DFT results

DD-RSH-CAM+SOC predicts that Ba2LaNbO6 (C2/m, monoclinic) (-1% uniaxial strain along [010]) has a theoretical band gap of 5.8 eV.

HSE12s predicts that ordered AlP0.25Sb0.75 (P-4m2, tetragonal) has a theoretical direct gap E_g,dir of 1.394 eV.

optB88-vdW predicts that HfZrN2 (P-3m1) has a density of electronic states g(E) within roughly 0.2 eV on either side of the Fermi level of 0.289 states/eV per atom.

DFT-HSE06 gives MgAg2SiSe4 (I-42m, tetragonal) (-3% uniaxial strain along [001]) a lattice parameter a of 5.850 angstrom, a unit-cell edge length c of 11.78 angstrom, a theoretical density of 4.809 g/cm^3, a mean nearest-neighbor separation of 2.416 angstrom, a shortest bond length from Se to its first coordination sphere of 2.285 angstrom and a first-shell Se bond distance (max.) of 2.638 angstrom.

DFT-PBEsol predicts that MgCdTeS (Pm) (+5.4% shear strain between [001] and [010]) (remark: without LO-TO splitting) has a top zone-centre optical mode of 336 cm^-1.

optB86b-vdW predicts that NbIrSn (F-43m) (-1.6% biaxial strain in the (001) plane) has a theoretical direct gap E_g,dir of 0.940 eV.

PET-MAD-S 1.6+D3(BJ) (machine-learned potential) gives Mg2PbZnSe4 (I-42m, tetragonal) (on the lattice of Mg2HgZnSe4) (remark: without LO-TO splitting) a top zone-centre optical mode of 311 cm^-1.

DFT-PBEsol predicts that YFe2P2 (I4/mmm, tetragonal) has a density of electronic states g(E) within roughly 0.2 eV on either side of the Fermi level of 0.444 states/eV per atom, a VRH shear modulus G of 125.1 GPa, a modulus of elasticity (Hill average) of 301.4 GPa, an elastic constant C11 of 366.9 GPa, an elastic constant C12 of 116.9 GPa and an elastic constant C13 of 95.23 GPa.

DFT-PBEsol gives Cu3SbTe4 (P-43m, cubic) a formation energy from the elements of 0.0 eV atom⁻¹.

DFT-PBEsol predicts that TlPbTeI (R3m, rhombohedral) has a θ_D from elastic constants of 120.3 K.

HISS predicts that NbW3 (P4/mmm, tetragonal) has a mean atomic volume of 16 Å3/atom.

OFR2 gives hcp Ca (P63/mmc, hexagonal) a Fermi-surface average of v_F of 3.776 10⁵ m/s and a total energy with respect to the face-centered cubic phase of 1.82 meV atom⁻¹.

DFT-r2SCAN gives LiBa4AgC2O10 (I-42m, tetragonal) a static k value of 16.

DFT-HSE06 gives ZrIrNiSi2 (I-4m2) a theoretical band gap of 0.0 eV.

r²SCAN+D3(BJ) gives As2Se3 (P-3m1, trigonal) (at 1 GPa) a mean atomic volume of 23 Å3/atom. In experiments on As2Se3 (P21/c) at ambient pressure, the volume is 25.93 Å³/atom (diffraction).

DFT-PBEsol predicts that Mo4GeSn3 (P-43m) has a density of electronic states g(E) within roughly 0.2 eV on either side of the Fermi level of 1.076 states/eV per atom, a spin polarization near the Fermi level of 45.22 % and a maximum local spin moment of 1.557 μ_B.